Computed values

* montroydite (HgO): BEEF-vdW cell volume per atom 18 Å³/atom; vs experiment: volume = 16.07 Å³/atom (diffraction)
* La2GaSi in Pmc21: GGA-PBEsol cell volume per atom 26 Å³/atom